At the PBEsol level, SrAl2HfO6 in P4/mmm shows a volume per atom of 10 Å3/atom.
According to PBE, Pb2InNbO6 in Amm2 has a transverse wave speed cT in a polycrystalline solid of 1.729 km s⁻¹ and a Debye temperature (elastic) of 234.3 K.
At the PBE+D3 level, PbSnI6 in R3 shows a ΔEf of -0.8 eV atom⁻¹.
At the PBEsol level, FeMo2 in P-3m1 (P-3m1 order with 67% unlike pairs) shows a volume per atom of 14 Å3/atom.
According to PBEsol, GaNbO₄ in P2₁/c has a ΔEf of -2.3 eV atom⁻¹.
At the PBE level, HfZrO4 in P-4m2 (at 3 GPa) (remark: doubtful) shows a harmonic mean of the directional hole effective masses of 1.612 m_e.
At the PBE+D3(BJ) level, wurtzite InN in P63mc (+1.5% shear strain between [11-20] and [0001]) shows a calculated VBM–CBM gap of 0.0 eV. In experiments on unstrained InN (P63mc), the band gap is 0.68 eV (300 K, direct).
At the LDA level, wurtzite GaP in P6₃mc (remark: without LO-TO splitting) shows a highest Γ-point phonon frequency of 377 cm-1. Experiment gives GaP (zincblende, F-43m) a highest zone-centre phonon of 365 cm⁻¹ (quoted experimental phonon frequency).
According to LDA, ordered Ge₀.₂Si₀.₈ in R3m (+3% axial strain along [0001] at fixed cross-section) has a calculated direct gap Eg,dir of 1.337 eV.
At the LDA level, AlN₃ScY in P3m1 shows a calculated VBM–CBM gap of 0.3 eV.
At the LDA level, GeSb2SeTe3 in Cm (-3% biaxial strain in the (010) plane) shows an energy relative to the unstrained structure of 14.74 meV/atom and a direction-averaged in-plane stress σip (positive for tension) of -2.881 GPa.
According to PBE, Co₃Fe in C2/m has a theoretical density of 8.697 g/cc, an average nearest-neighbor distance of 2.478 Å, a cell length a of 8.303 Å, a lattice constant b of 2.511 Å, a c-axis length of 4.328 Å and a β (conventional cell) of 100.1 deg.
At the PBE level, orthorhombic NiSi in Pnma ([100]–[001] shear strain: +4.5%) shows an energy relative to the unstrained structure of 10.16 meV/atom and a τ of 5.880 GPa.
According to PBE, Pb2HfTiO6 in P4/mmm (at 20 GPa) has a volume per atom of 12 Å3/atom.
According to revPBE, fluorite CdF2 in Fm-3m has a volume per atom of 14 Å3/atom. Measurements on it find a volume of 13.03 Å³/atom (diffraction).
At the PBE+D3(BJ) level, rock-salt BrNa in Fm-3m ((001) in-plane biaxial strain of +1.2%) shows a static dielectric constant ε0 of 6. In the lab, unstrained BrNa (Fm-3m) shows a static permittivity of 6.27 (298 K).
At the MACE-MPA-0 (machine-learned potential) level, Bi₂Co₃Te₂ in C2/m shows an incompressibility of 32 GPa.
According to PBE, beta-AlGaO₃ in C2/m ((010) in-plane biaxial strain of -1.2%) has a cell length a of 12.02 Å, a lattice constant b of 3.010 Å, a c-axis length of 5.716 Å, a theoretical density of 4.796 g/cc, an average nearest-neighbor distance of 1.853 Å and a minimum distance from Al to its nearest neighbors of 1.856 Å.
At the PBE level, ordered TiPtSi₀.₅Ge₀.₅ in P-4m2 ((001) in-plane biaxial strain of -1.6%) shows a strain perpendicular to the (001) plane of 2.020 %.
At the PBE level, TiNbO4 in P-4m2 (at 8 GPa) shows a cell length a of 3.448 Å, a c-axis length of 5.065 Å, a theoretical density of 5.645 g/cc, an average nearest-neighbor distance of 1.963 Å and an average nearest-neighbor distance at the 4-coordinate Ti site of 1.964 Å.
According to PBEsol, CaZn2P2 in P-3m1 (-2% uniaxial strain along [0001]) (remark: without LO-TO splitting) has a highest Γ-point phonon frequency of 305 cm-1.
According to r²SCAN, KMn₄NaO₉ in C2/m has a largest local magnetic moment (spin contribution) of 2.970 μB.
At the PBE level, BiAlO3 in R3m (+0.75% uniaxial strain along [11-20]) shows a volume per atom of 12 Å3/atom.
At the LDA level, MnO₆SnTi₂ in R3 (at the lattice parameters of MnCoTi₂O₆) shows a calculated VBM–CBM gap of 0.7 eV.